First-principles data

Crystal	Space group	Case	Method	Remark	Result	observed
Cd2P2O7	C2/m	-	MACE-MPA-0+D3(BJ) (machine-learned potential)	-	V/N 12.7 Å^3/atom	Cd2P2O7 (P-1): volume = 12.12 Å³/atom (292 K, diffraction)
FeMn	Pm-3m	Ni substituting for Mn, 25% Ni	LAK	-	electronic density of states near the Fermi level (within about 0.4 eV) 0.863 states/eV per atom; spin polarization near the Fermi level -67.14 %; net magnetic moment of the simulation cell (spin only) 23.55 μ_B; maximum site-projected spin moment 3.608 μ_B	-
Sn3GeO8	P2/m	-	DFT (PBEsol)	-	average distance from Sn to its 6 nearest neighbors 2.060 Å	-
MoAl12	Im-3	(001) slab, t_film = 11.3 Å	DFT-LDA	doubtful: it includes the strain energy of another functional's geometry	surface energy 1.44 J/m²	-
Al2TeSe	R3m	sheet, 4 layers	LDA+SOC	doubtful	ionization potential 5.26 eV	-
WC-type NbN	P-6m2	(11-20) slab, t_film = 8.8 Å	rev-vdW-DF2	-	workfunction 4.35 eV	NbN (phase not stated): work function = 3.92 eV
cinnabar CdTe	-	-	DFT (PBEsol)	-	formation enthalpy -0.30 eV/atom	CdTe (F-43m): formation enthalpy = -100.7 kJ/mol (298.15 K, calorimetry)
CsRbFCl	P4mm	(110) slab, t_film = 12.6 Å	DFT-LDA	-	ionization potential 5.99 eV	-
Ga2Te5	I4/m	(100) slab, t_film = 11.8 Å	DFT-LDA	-	conduction band minimum below the vacuum level 4.68 eV	-
rock-salt SnSe	Fm-3m	neutral Sn interstitial, 32-atom cell	RPBE	-	computed widest gap in the density of states around EF 0.204 eV; computed E_gap (HOMO-LUMO) 0.000 eV	undoped SnSe (orthorhombic, Pnma): band gap = 0.9 eV
Sc2GaN3	Immm	neutral missing N atom (site 2 of 2), cell size N_atoms = 30	DFT (PBEsol)	-	computed widest gap in the density of states around EF 0.270 eV; computed E_gap (HOMO-LUMO) 0.000 eV	-
InB3P2Sb2	R3m	(11-20) surface, 3.7 Å film	DFT (PBE)	-	surface energy 0.43 J/m²	-
SnGe	R-3m	-	DFT (PBE)	-	length of lattice vector a 4.395 Å; unit-cell edge length c 21.79 Å	-
WHfSe4	P1	-	r2SCAN+D3(BJ)	-	electronic density of states near the Fermi level (within about 0.4 eV) 0.467 states/eV per atom	-
In3GaAlP5	R3m	(11-20) surface, 6.1 Å film	DFT (PBEsol)	-	surface energy 0.78 J/m²	-
HfZrO4	P2_1	(001) slab, t_film = 15.6 Å	HSE06@PBE	-	computed band-gap energy 4.45 eV	-
PbSiGe2	R3m	neutral H interstitial, 28-atom cell, from the pure elements	DFT-LDA	doubtful: it includes the strain energy of another functional's geometry	defect formation enthalpy ΔHf 0.32 eV	-
RuCS	Pmn2_1	(100) slab, t_film = 4.3 Å	DFT (PBE)	-	computed band-gap energy 0.00 eV	-
BN	Fmm2	atomically thin sheet, 4 monolayers	HSE06@PBE	-	computed band-gap energy 4.93 eV	BN (hexagonal, P63/mmc): band gap = 5.9 eV (monolayer, 298 K, approximate value)
Ge3C	P-4m2	-	GFN1-xTB (tight binding)	-	V/N 18.3 Å^3/atom	-
SiH	P-3m1	-	r2SCAN+rVV10	-	V/N 16.0 Å^3/atom	volume = 17.15 Å³/atom (diffraction)
HfZr7Si8	C2	-	PET-OMat-S (machine-learned potential)	-	bulk elastic modulus 139 GPa	-
In2GaTe2Se	P3m1	Cd substituting for Ga, 1 in 4	DFT-LDA	-	electronic density of states near the Fermi level (within about 0.4 eV) 0.370 states/eV per atom	-
SnGeO4	Cmmm	(100) surface, 9.7 Å film	PBE+D3(BJ)	-	conduction band minimum below the vacuum level 7.03 eV	-
Co4SiGe3	R3	-1% biaxial strain in the (0001) plane ({111} of the parent cubic lattice)	DFT (PBEsol)	-	length of lattice vector a 6.351 Å; unit-cell edge length c 7.882 Å	-
PdNi4	R-3m	(10-11) surface, 4.4 Å film	DFT (PBEsol)	-	workfunction 4.98 eV	-
HfSn2GeO8	Imm2	neutral Hf-on-Sn antisite defect (site 1 of 2), 36 atoms per supercell, pure elements as reference	SevenNet-l3i5 (machine-learned potential)	-	defect formation enthalpy ΔHf -5.83 eV	-
zinc-blende SiGe	-	(110) slab, 5.9 Å thick hydrogen-passivated film	PBE0@PBE	-	computed lowest direct band-gap energy E_dir 2.820 eV	-
chalcopyrite-type ZnGeP2	-	(110) slab, t_film = 7.8 Å	SevenNet-0 (machine-learned potential)	-	surface energy 0.61 J/m²	-
Ta3Al5	P4/mmm	neutral missing Ta atom (site 1 of 3), 32-atom supercell, Al-rich conditions	MACE-MPA-0 (machine-learned potential)	-	defect formation enthalpy ΔHf 0.97 eV	-
Ga2AlNP2	Imm2	(100) slab, t_film = 7.3 Å	DFT (PBE)	-	mean NN distance 2.127 Å; distance between the top and bottom atomic planes of the slab 6.092 Å; minimum interatomic distance 1.864 Å	-
MnP-type CrP	Pnma	(001) surface, 5.9 Å film	DFT (PBEsol)	doubtful	electronic density of states near the Fermi level (within about 0.2 eV) 1.265 states/eV per atom	-